Calculated properties

Task: estimate the HSE06 result for a selenium substitutional on phosphorus (SeP) (site 1 of 4) in orthorhombic AlGa5P6 in Pmm2, no. 25 (1/12 substitution).
Answer: theoretical widest gap near the Fermi level 1.972 eV and theoretical gap between filled and empty levels 0.000 eV

Task: estimate the HLE17 result for CsRbAu2S4 in P4/m.
Answer: mean electron mass 0.81 electron masses

Q: What does PBEsol give for orthorhombic Ga3In3P2Sb4 in C222, no. 21?
A: The theoretical band gap is 0.00 eV.

Q: What does optB86b-vdW give for Na substituting for Sc in Sc4C3 in I-43d (1 in 16) (remark: doubtful: it includes the strain energy of another functional's geometry)?
A: The substitution energy is 4.09 eV.

Q: What does SOGGA give for the (100) surface of K2MgSnTe4 in I-42m (17.1 Å film)?
A: The surface energy is 0.22 J/m².

Q: What does PBEsol give for the tetragonal AgNiPt2 (110) surface in P4/mmm, no. 123 (7.7-Å-thick slab)?
A: The mean distance to the nearest neighbour is 2.592 Å, the distance between the film's outermost nuclei is 6.125 Å and the shortest distance between two atoms is 2.512 Å.

Q: What does PBEsol give for the hexagonal Sn2In3RhSc3 (10-10) surface in P-62m, no. 189 (19.0-Å-thick slab)?
A: The work function is 3.89 eV.

Task: estimate the HSE06 result for the tetragonal ZnCd2SeTe2 (100) surface in I-4m2, no. 119 (11.0-Å-thick slab).
Answer: surface energy 0.27 J/m²

Q: What does r2SCAN give for the (110) surface of FeCo2Al3 in P4/mmm (8.0 Å film)?
A: The net moment is 0.56 μB per atom.

Q: What does PBEsol give for hexagonal Ag7PtPd in P-6, no. 174?
A: The volume is 16.3 Å³ per atom.

Q: What does HSE06 give for the monoclinic Ni7Pd3 (100) surface in C2/m, no. 12 (6.4-Å-thick slab) (remark: doubtful: it includes the strain energy of another functional's geometry)?
A: The surface energy is 1.34 J/m².

Task: estimate the mBEEF result for a sheet of Hf3Ti2S4Se6 in Cm (2 layers).
Answer: ionization potential 6.07 eV

Q: What does PET-OMAD-S (machine-learned potential) give for the orthorhombic AuScY2 (010) surface in Imm2, no. 44 (10.2-Å-thick slab)?
A: The surface energy is 0.83 J/m².

Task: estimate the B3LYP+SOC result for HgZnSe2 in Pmn21.
Answer: theoretical widest gap near the Fermi level 0.925 eV and theoretical gap between filled and empty levels 0.925 eV

Q: What does PET-OMat-S (machine-learned potential) give for tetragonal AlPtRuTi in P4mm, no. 99?
A: The volume is 14.7 Å³ per atom.

Q: What does r2SCAN+rVV10 give for the hexagonal Zn6Ti2Sc (10-10) surface in P6/mmm, no. 191 (12.7-Å-thick slab)?
A: The density of states within about 0.2 eV of the Fermi level is 0.926 states/eV per atom.

Q: What does MS-PBEl give for a cobalt substitutional on platinum (CoPt) in orthorhombic Zn4AuPtLa2 in Amm2, no. 38 (1/4 substitution) (remark: doubtful: it includes the strain energy of another functional's geometry)?
A: The substitution energy is 2.22 eV.

Q: What does MACE-MPA-0 (machine-learned potential) give for orthorhombic Lu2CaO4 in Cmcm, no. 63?
A: The shear modulus (Hill average) is 60.10 GPa, the Young's modulus (Hill average) is 156.5 GPa, the Poisson's ratio (Hill average) is 0.302, the longitudinal speed of sound in a polycrystal is 5.134 km/s, the transverse speed of sound in a polycrystal is 2.735 km/s and the elastic Debye temperature is 382.9 K.

Task: estimate the LC-ωPBE result for Cl substituting for Te (4-fold site) in Sc4N2Te3 in Pnma (1 in 12) (remark: doubtful).
Answer: theoretical widest gap near the Fermi level 3.986 eV and theoretical gap between filled and empty levels 3.986 eV

Task: estimate the MACE-MPA-0+D3(BJ) (machine-learned potential) result for monoclinic GeTe in P21, no. 4.
Answer: volume 30.2 Å³ per atom
As measured, GeTe (Fm-3m) has a volume of 27.16 Å³/atom (diffraction).

Q: What does r2SCAN give for a gallium substitutional on tantalum (GaTa) in hexagonal Ta2N in P-31m, no. 162 (with 16.7% gallium)?
A: The lattice constant a is 5.343 Å, the lattice constant c is 4.864 Å, the mean distance from the doped site to its 3 nearest neighbours is 2.411 Å and the change in volume per atom is 0.968 %.

Task: estimate the PBEsol result for the tetragonal PdNbHf (100) surface in P4/nmm, no. 129 (5.1-Å-thick slab).
Answer: density of states within about 0.2 eV of the Fermi level 1.064 states/eV per atom

Task: estimate the r2SCAN+D3(BJ) result for a 2D sheet of monoclinic ordered In0.75Ga0.25Te0.25Se0.75 in Pm, no. 6 (N = 2 layers).
Answer: cleavage energy 0.25 J/m²

Task: estimate the LDA result for orthorhombic IrCaSr2 in Pnma, no. 62.
Answer: density of states within about 0.4 eV of the Fermi level 0.515 states/eV per atom

Q: What does MACE-MPA-0 (machine-learned potential) give for monoclinic Zn2Pd3Pt2 in C2/m, no. 12?
A: The volume is 15.0 Å³ per atom.

Q: What does rMGGAC give for the L10 NiCo (110) surface in P4/mmm, no. 123 (3.4-Å-thick slab)?
A: The net moment is 1.39 μB per atom.

Q: What does PBEsol give for the orthorhombic Pt2Ta (001) surface in Cmcm, no. 63 (4.7-Å-thick slab)?
A: The work function is 4.84 eV.

Q: What does M06-2X give for cubic RhTlFr2F6 in Fm-3m, no. 225?
A: The theoretical widest gap near the Fermi level is 8.707 eV and the theoretical gap between filled and empty levels is 8.707 eV.

Task: estimate the HSE06 result for a niobium substitutional on tungsten (NbW) in hexagonal Pt3W in P63/mmc, no. 194 (1/6 substitution) (remark: doubtful: it includes the strain energy of another functional's geometry).
Answer: substitution energy -2.24 eV

Task: estimate the Stillinger-Weber (force field) result for monoclinic ordered Cd0.6Zn0.4Te0.2Se0.8 in Cm, no. 8.
Answer: volume 26.7 Å³ per atom

Q: What does LDA give for Pt substituting for Ge in Heusler FeCo2Ge in Fm-3m (25% Pt)?
A: The density of states within about 0.4 eV of the Fermi level is 0.759 states/eV per atom, the spin polarisation near the Fermi level is -43.40 %, the net spin moment of the cell is 21.59 μB and the largest spin moment on one atom is 2.932 μB.

Q: What does HISS give for the tetragonal Ag2SrSbAs (100) surface in P4/nmm, no. 129 (6.9-Å-thick slab)?
A: The theoretical band gap is 0.00 eV.